DFT results

At the r²SCAN level, a neutral As vacancy (VAs) (site 3 of 3) in orthorhombic AlAs2B (space group I212121) (32-atom supercell) shows a total spin moment ms of the cell of 0.999 Bohr magnetons and a highest spin magnetic moment among all atomic sites of 0.187 Bohr magnetons.
According to HSE, a sheet of VReSeS3 has a calculated band-gap energy of 1.58 eV.
According to DFT-LDA, a sheet of Janus SnSSe (space group P3m1) (2 layers) has a cleavage energy of 0.20 J/m².
At the GGA-PBEsol level, a (110) film of InSb (thickness of about 12 Å, with substitution of the outermost Sb by As) shows a mean nearest-neighbour distance of 2.730 Å, a geometric thickness (center to center of the outermost atoms) of 9.285 Å and a shortest interatomic distance between a substituted site and the remainder of the film of 2.653 Å.
According to GGA-PBE, chalcopyrite BeP2Sn has a direction-averaged hole mass mh (harmonic mean) of 0.232 mₑ, a shear modulus (VRH average) of 50.55 GPa, an E_Hill of 123.2 GPa, an elastic stiffness coefficient c11 of 122.2 GPa, an elastic stiffness coefficient c12 of 49.47 GPa and an elastic stiffness coefficient c13 of 47.74 GPa.
At the HSE06@PBE level, rhombohedral ordered In0.5Al1.5O3 (space group R3) shows a calculated maximum bandgap in the neighbourhood of the Fermi energy of 5.194 eV and a calculated gap between the highest occupied and lowest unoccupied levels of 5.194 eV.
At the PET-OMat-S (machine-learned potential) level, a neutral Mo vacancy (VMo) in monoclinic ordered W0.5Mo0.5GeSi (space group C2/m) (36-atom simulation cell, with respect to the elemental phases) shows an energy of formation of 3.33 eV.
At the GGA-PBE level, the orthorhombic Mo2Si6W(001) surface (space group C222) (t_film = 19.9 Å) shows a WF of 4.19 eV.
At the r²SCAN level, P substituting for Ge in zinc-blende GeC (space group F-43m) (1 in 16) (remark: doubtful) shows a total spin moment ms of the cell of 0.309 Bohr magnetons and a highest spin magnetic moment among all atomic sites of 0.008 Bohr magnetons.
According to GGA-PBEsol, the rutile O2Ti(110) surface (t_film = 9.7 Å) has a surface energy per unit area of 0.87 J/m². In experiments on O2Ti (rutile, P42/mnm), the mean surface energy is 2.2 J/m² (anhydrous surface).
According to PBE0@PBE, tetragonal O4Sb2Zn (space group P42/mbc) has a calculated maximum bandgap in the neighbourhood of the Fermi energy of 4.342 eV and a calculated gap between the highest occupied and lowest unoccupied levels of 4.342 eV.
According to GGA-PBE, a sheet of monoclinic ordered W0.5Mo0.5S1.5Se0.5 (space group Cm) (thickness 1 layer) (remark: doubtful) has an E_vac − E_VBM of 5.89 eV.
At the GGA-PBE level, cubic GeMn (space group P213) shows a N(E) within ~0.2 eV of EF of 0.476 states/eV per atom, a spin polarisation near the Fermi level of -19.67 % and a highest spin magnetic moment among all atomic sites of 2.108 Bohr magnetons. Measurements on it find an ordered moment of 1.83 μB (B20 cubic, for Mn, 10 K, neutron powder diffraction).
At the PBE+D3(BJ) level, CaCdAsI (space group Pmm2) shows a V/N of 37.7 Å^3/atom.
At the GGA-PBE level, tetragonal ordered Al0.5Ga0.5P (space group P-4m2) shows a V/N of 21.1 Å^3/atom.
At the r²SCAN+D4 level, a (101) film of As2BaZn2 (thickness ≈ 8 Å, indices referred to the ordered cell) shows an electron affinity of 3.68 eV.